Simulation summary

Experimentally, unstrained GaN (P63mc) has a volume of 11.52 Å³/atom (diffraction). When wurtzite GaN in P63mc (+1% biaxial strain in the (0001) plane) is calculated with PET-OMat-S (machine-learned potential), the cell volume per atom is 12 Å³/atom. Measurements on unstrained FeSe2 (Pnnm) find a volume of 16.48 Å³/atom (50 K, diffraction). When marcasite-type FeSe2 in Pnnm (+1% biaxial strain in the (010) plane) is calculated with SevenNet-l3i5 (machine-learned potential), the cell volume per atom is 17 Å³/atom. When hexagonal PdCo5 in P-6m2 is calculated with PBE, the cell volume per atom is 12 Å³/atom. When orthorhombic AuSi4 in Ccce is calculated with PBEsol, the cell volume per atom is 16 Å³/atom. When tetragonal ordered Mo0.5W0.5N in P4/mmm (at 2.5 GPa) is calculated with PET-MAD-S 1.6 (machine-learned potential), the cell volume per atom is 10 Å³/atom. When trigonal MgSnZn2O4 in P3m1 is calculated with PBE, the cell volume per atom is 14 Å³/atom. We ran MACE-MPA-0 (machine-learned potential) on Sc3AlN4 in P-6m2 and found that its cell volume per atom is 13 Å³/atom. When CrTaNbC3 in I4mm is calculated with LDA, the cell volume per atom is 10 Å³/atom. When rhombohedral CdZnSn2O6 in R3 (-0.5% biaxial strain in the (0001) plane) is calculated with SevenNet-0 (machine-learned potential), the cell volume per atom is 13 Å³/atom. When tetragonal Sr3ZrRuO7 in I4mm is calculated with r²SCAN+D3(BJ), the cell volume per atom is 14 Å³/atom. We ran PET-OMat-S (machine-learned potential) on SrLaFeO4 in Cmcm and found that its cell volume per atom is 14 Å³/atom. When unstrained WC (P-6m2) is measured, the volume is 10.38 Å³/atom (300 K, diffraction). When α-WC (-4.5% biaxial strain in the (0001) plane) is calculated with PET-OMat-S (machine-learned potential), the cell volume per atom is 10 Å³/atom. As measured, unstrained CrSi2 (P6422) has a volume of 12.02 Å³/atom (diffraction). When C40 CrSi2 (+1.2% uniaxial strain along [0001]) is calculated with PBEsol, the cell volume per atom is 12 Å³/atom. Measurements on As (R-3m) find a volume of 21.53 Å³/atom (diffraction). We ran r²SCAN+D3(BJ) on gray As and found that its cell volume per atom is 22 Å³/atom. We ran PET-OMat-S (machine-learned potential) on tetragonal NaLaVO4 in I4mm and found that its cell volume per atom is 13 Å³/atom. When tetragonal PbCuPF in P4/mmm is calculated with PBE+D3(BJ), the cell volume per atom is 19 Å³/atom.